Simulation summary

According to BLYP, TiOHCl in Pmm2 has an energy of formation of -1.40 eV per atom.
According to LDA, GeTaCSn in R3m, rhombohedral has a density of states within about 0.2 eV of the Fermi level of 0.405 states/eV per atom and a mean Fermi velocity of 6.999 10⁵ m/s.
According to LDA, CoMnB2 in Amm2, orthorhombic has a density of states within about 0.2 eV of the Fermi level of 0.856 states/eV per atom, a mean Fermi velocity of 1.884 10⁵ m/s, a spin polarisation near the Fermi level of -11.66 % and a largest spin moment on one atom of 1.097 μB.
According to rev-vdW-DF2, Mo4S6SeTe in P3m1, trigonal (remark: doubtful: the gap is so narrow that the bands may be inverted) has a hole mass (harmonic mean over directions) of 1.073 m_e.
At the PBEsol level, AlYN2 in P3m1, trigonal (under biaxial strain of -1.6% in the (0001) plane) shows a lattice constant a of 3.392 Å, a lattice constant c of 11.07 Å, a density of 4.333 g/cm³, a mean distance to the nearest neighbour of 1.997 Å, a shortest distance from Al to its first shell of neighbours of 1.872 Å and a longest distance from Al to its first shell of neighbours of 2.025 Å.
According to PET-OMat-S (machine-learned potential), Al4YBN6 in P3m1, trigonal has a volume of 11.0 Å³ per atom.
According to PBEsol, Si2GeSn in P-4m2 has a lowest optical phonon at the zone centre (negative if imaginary) of 68.71 cm⁻¹.
According to PBE, Al2GaN3 in P3m1, trigonal (remark: doubtful) has a hole mass (harmonic mean over directions) of 0.556 m_e.
At the HSE06@PBE level, In2Ga3AlN6 in Cm shows a theoretical band gap of 2.04 eV.
When LiCl (Fm-3m) is measured, the band gap is 9.4 eV. According to rev-vdW-DF2, LiCl in F-43m has a theoretical band gap of 5.89 eV.
At the PET-OMat-S (machine-learned potential) level, Ba2CuO2Cl in R-3m (+1% biaxial strain in the (0001) plane) shows an energy relative to the unstrained cell of 1.257 meV/atom and a mean in-plane stress, positive in tension of 0.765 GPa.
At the PBE level, NiFeB2 in Amm2, orthorhombic (under biaxial strain of +2.4% in the (001) plane) (remark: doubtful) shows an energy relative to the unstrained cell of 12.79 meV/atom.
At the r²SCAN+D3(BJ) level, GeSSe in P3m1 (remark: doubtful) shows a hole mass (harmonic mean over directions) of 0.534 m_e.
According to HSE06, a two-dimensional crystal of ScCl3 has an ionization potential of 9.09 eV.
According to PBE, HfTiCN in R3m, rhombohedral (uniaxially strained by +3.6% along [1-100]) has a mean transverse strain of -0.701 %.
According to PBEsol, AlGa3N4 in Pm, monoclinic has a shortest distance from Ga to its first shell of neighbours of 1.935 Å and a longest distance from Ga to its first shell of neighbours of 1.961 Å.
According to PET-MAD-S 1.6 (machine-learned potential), MoW3Si8 in P2/m, monoclinic (remark: without LO-TO splitting) has a top optical phonon of 442 cm⁻¹.
According to revPBE+D3(BJ), GaInSTe in Pmn2_1, orthorhombic (uniaxially strained by +1.5% along [100]) has a theoretical smallest direct gap of 1.004 eV.
At the MACE-MPA-0 (machine-learned potential) level, Zn3MgO4 in Amm2, orthorhombic shows a volume of 12.4 Å³ per atom.
At the RPBE+D3 level, LaLi2In in Fm-3m (at 2 GPa) shows a theoretical band gap of 0.00 eV.
At the PBEsol level, Ta8CN7 in Pm (-1.5% uniaxial strain along [100]) shows a density of states within about 0.4 eV of the Fermi level of 0.289 states/eV per atom, an energy relative to the unstrained cell of 2.290 meV/atom and a uniaxial stress, positive in tension of -3.723 GPa.
At the rev-vdW-DF2 level, MoW3S4Te4 in P3m1, trigonal (under biaxial strain of +2% in the (0001) plane) shows a strain normal to the (0001) plane of -1.073 %.
According to PET-OMat-S (machine-learned potential), MnCrBa2O6 in P-3m1, trigonal (under biaxial strain of -1% in the (0001) plane) has an energy relative to the unstrained cell of 1.785 meV/atom and a mean in-plane stress, positive in tension of -2.026 GPa.
According to PET-MAD-S 1.6 (machine-learned potential), Zr5NbN6 in C2/m, monoclinic has an energy of formation of -1.83 eV per atom.